DFT results

Q: What does HISS give for rhombohedral ordered In<sub>0.2</sub>Ga<sub>0.2</sub>Al<sub>0.6</sub>P (R3m, no. 160)?
A: The calculated minimum vertical band gap is 2.579 eV.

Q: What does MGGAC give for rhombohedral ordered InAs<sub>0.8</sub>Sb<sub>0.2</sub> (R3m, no. 160)?
A: The calculated minimum vertical band gap is 0.310 eV.

Q: What does HISS give for hexagonal AgF (P6<sub>3</sub>/mmc, no. 194) (remark: doubtful: it relaxed to a cell whose proportions differ from the given one's by over 8%)?
A: The calculated minimum vertical band gap is 2.884 eV.
Measurements on AgF (Fm-3m) find a smallest direct gap of 4.63 eV (single crystal, direct transition at zone centre).

Task: estimate the DFT-HSE06 result for cubic BC<sub>4</sub>CuN<sub>4</sub> (P-43m, no. 215) (under biaxial strain of +2.4% in the (111) plane, other dimensions fixed).
Answer: calculated minimum vertical band gap 4.881 eV

Q: What does DFT-PBEsol give for monoclinic Ga<sub>2</sub>Se<sub>3</sub> (under biaxial strain of +1.6% in the (001) plane, other dimensions fixed)?
A: The calculated minimum vertical band gap is 1.050 eV.
Measurements on unstrained Ga2Se3 (Cc) find a band gap of 2.28 eV (optical absorption edge).

Task: estimate the DFT-PBEsol result for tetragonal F<sub>4</sub>Sn (I4<sub>1</sub>md, no. 109).
Answer: calculated minimum vertical band gap 3.134 eV

Q: What does DFT-HSE06 give for rhombohedral AgF<sub>6</sub>Sb (R-3, no. 148)?
A: The calculated minimum vertical band gap is 4.119 eV, the G<sub>Hill</sub> is 3.52 GPa, the Young's modulus (Voigt–Reuss–Hill average) is 8.21 GPa, the C<sub>11</sub> is 8.08 GPa, the C<sub>12</sub> is -0.91 GPa and the C<sub>13</sub> is 4.40 GPa.

Task: estimate the DD-r2SCANH result for cubic F<sub>6</sub>MgSi (Fm-3m, no. 225).
Answer: calculated minimum vertical band gap 14.70 eV